When a CrSi2-type NbGe<sub>2</sub>(10-10)/cubic AlP(110) junction is calculated with r2SCAN+rVV10 (remark: this method failed a lab check: work of separation), the work of separation is 1.68 J/m². We ran r2SCAN+rVV10 on AlTa<sub>2</sub>Hf<sub>4</sub>C<sub>5</sub> in P6<sub>3</sub>/mmc, no. 194 and found that its work of adhesion to Cu(111) by r2SCAN+rVV10 is 4.19 J/m². We ran r2SCAN+rVV10 with HSE06 band edges on P21/m ZrTe3(001) on Fm-3m MgO(100) (remark: this method failed a lab check: a barrier's change between two metals on one substrate) and found that its electron barrier is 5.31 eV and its hole barrier is 1.38 eV. In the lab, ZnSrO2 (Pnma) shows a volume of 13.90 Å³/atom (diffraction). When ZnSrO<sub>2</sub> in Pnma, no. 62 is calculated with DFT-r2SCAN, the volume is 13.8 Å³/atom. We ran r2SCAN+rVV10 with HSE06 band edges on a cubic CoSi<sub>2</sub>(110)/cubic ZnS(110) stack (remark: this method failed a lab check: a barrier's change between two metals on one substrate) and found that its electron barrier is 1.11 eV and its hole barrier is 2.29 eV. We ran HSE06 with spin–orbit coupling on the Ga<sub>0.5625</sub>In<sub>0.4375</sub>As–In<sub>0.5</sub>Al<sub>0.5</sub>As<sub>0.75</sub>P<sub>0.25</sub> heterointerface on a (001) GaAs substrate and found that its electron barrier from the first layer into the second is 0.569 eV, its hole barrier from the first layer into the second is 0.399 eV, its calculated first layer's gap is 0.784 eV and its calculated second layer's gap is 1.75 eV. We ran r2SCAN+rVV10 on a bcc Cr(100)/monoclinic Al<sub>2</sub>O<sub>3</sub>(100) junction and found that its shortest distance across is 2.09 Å and its interface dipole is 1.61 eV. We ran r2SCAN with HSE06 band edges on the TaB<sub>2</sub>/CdSe(0001) interface (remark: this method failed a lab check: a barrier's change between two contacts on one III–V crystal; this method failed a lab check: a barrier's change between two nitrides or other such compounds on Si or Ge) and found that its electron barrier is -0.447 eV and its hole barrier is 1.86 eV. When a face-centered cubic Pt(111)/cubic KCl(100) junction, fit 2 is calculated with r2SCAN+rVV10, the shortest distance across is 2.46 Å and the interface dipole is 1.75 eV. When the GaN/a-Al<sub>2</sub>Zn<sub>2</sub>O<sub>5</sub> interface is calculated with DFT-r2SCAN (remark: a learned potential made the glass), the insulator density is 3.77 g/cm³ and the insulator's optical permittivity is 2.98. When V2CoOs in P4/mmm is calculated with DFT-r2SCAN, the density is 11.35 g/cm³, the energy above competing phases is 46 meV/atom, the cohesive energy is 5.83 eV/atom and the states at Fermi level is 0.72 per eV per atom. When tetragonal LaCuOSe(100) with a cubic SrF<sub>2</sub>(110) overlayer, fit 2 is calculated with r2SCAN+rVV10 with HSE06 band edges, the valence offset (film less substrate) is -5.04 eV and the conduction offset (film less substrate) is 1.41 eV. We ran DFT-r2SCAN on the a-HfO<sub>2</sub>–IrOs interface (remark: a learned potential made the glass; this method failed a lab check: effective work function on HfO₂) and found that its effective work function is 4.50 eV. When Nb<sub>3</sub>Y<sub>2</sub>Si<sub>4</sub> in Pnma, no. 62 is calculated with DFT-r2SCAN, the energy given off on taking up solid Mg is 0.00 eV per Mg atom and the mass that the first step takes up as Mg is 0.0 %. We ran r2SCAN with HSE06 band edges on the IrGe/SiGe(100) interface and found that its electron barrier is 0.835 eV and its hole barrier is 0.200 eV. We ran DFT-r2SCAN on Th<sub>2</sub>La<sub>2</sub>O<sub>7</sub> in R-3m, no. 166 and found that its net moment is 0.00 μB/atom. In the lab, Al on ZrO2 shows a Schottky barrier for electrons of 1.6 eV (film, internal photoemission). We ran r2SCAN+rVV10 with HSE06 band edges on Fm-3m Al(100) on P21/c ZrO2(110), fit 2 (remark: this method failed a lab check: a barrier's change between two metals on one substrate) and found that its electron barrier is 0.915 eV and its hole barrier is 4.29 eV. When a tetragonal PdHg(101)/rhombohedral BaTiF<sub>6</sub>(01-12) stack is calculated with r2SCAN+rVV10 with HSE06 band edges (remark: this method failed a lab check: a barrier's change between two metals on one substrate), the electron barrier is 0.923 eV and the hole barrier is 5.72 eV. We ran DFT-r2SCAN on a (02-21)-oriented surface of SnInNi<sub>3</sub> in R-3m, no. 166 (no spin) and found that its surface energy is 1.34 J/m2. When a cubic KMgF<sub>3</sub>(100)/t-ZrO<sub>2</sub>(001) junction is calculated with r2SCAN+rVV10, the work of separation is 0.845 J/m², the shortest distance across is 1.98 Å and the interface dipole is -1.60 eV. We ran r2SCAN+rVV10 on a face-centered cubic Au(100)/B3 AlSb(100) junction, fit 4 and found that its shortest distance across is 2.44 Å and its interface dipole is -0.110 eV. When Sc<sub>3</sub>N<sub>2</sub> in P-3m1, no. 164 (partner: GaN(10-10)) is calculated with r2SCAN+rVV10 with HSE06's edges, the Schottky barrier for electrons against GaN(10−10) by r2SCAN+rVV10 with HSE06's edges is 0.83 eV and the Schottky barrier for holes against GaN(10−10) by r2SCAN+rVV10 with HSE06's edges is 2.42 eV. When monolayer BiTeBr stacked on monolayer SiH is calculated with HSE06 with r2SCAN's spin-orbit shift, the calculated lower sheet's gap is 2.91 eV. When I4/mmm In(101) on R3m MoS2(0001) is calculated with r2SCAN+rVV10, the shortest distance across is 3.02 Å and the interface dipole is -0.766 eV. When a cubic BaF<sub>2</sub>(111)/cubic RbF(100) junction is calculated with r2SCAN+rVV10, the work of separation is 0.409 J/m², the shortest distance across is 2.69 Å and the interface dipole is 0.962 eV. We ran r2SCAN+rVV10 on a hexagonal Ti<sub>3</sub>Se<sub>4</sub>(10-10)/cubic BeSe(110) junction and found that its shortest distance across is 2.21 Å and its interface dipole is -0.391 eV. When orthorhombic ZnSiN<sub>2</sub>(100) with an orthorhombic ZnGeN<sub>2</sub>(100) overlayer is calculated with r2SCAN+rVV10 with HSE06 band edges, the valence offset (film less substrate) is 0.396 eV and the conduction offset (film less substrate) is -1.22 eV. We ran DFT-r2SCAN on Na3CuTa2Sb2O12 in P42/n and found that its bulk modulus is 168 GPa. When the Ga<sub>0.3125</sub>In<sub>0.6875</sub>As–In<sub>0.1875</sub>Al<sub>0.8125</sub>As<sub>0.9375</sub>Sb<sub>0.0625</sub> heterointerface on a (001) In<sub>0.75</sub>Al<sub>0.25</sub>As substrate is calculated with HSE06 with spin–orbit coupling, the electron barrier from the first layer into the second is 0.935 eV, the hole barrier from the first layer into the second is 0.172 eV, the calculated first layer's gap is 0.405 eV and the calculated second layer's gap is 1.51 eV. When P42/mnm ZnF2(110) on R-3c AlF3(10-14) is calculated with r2SCAN+rVV10 with HSE06 band edges, the valence offset (film less substrate) is 1.48 eV and the conduction offset (film less substrate) is -3.11 eV. When a hexagonal Ti(10-11)/hexagonal InN(10-10) junction is calculated with r2SCAN+rVV10, the shortest distance across is 1.89 Å and the interface dipole is -0.377 eV. We ran r2SCAN+rVV10 with HSE06 band edges on SiC(110) [F-43m] with a zinc-blende BN(110) overlayer and found that its valence offset (film less substrate) is -1.09 eV and its conduction offset (film less substrate) is 2.48 eV.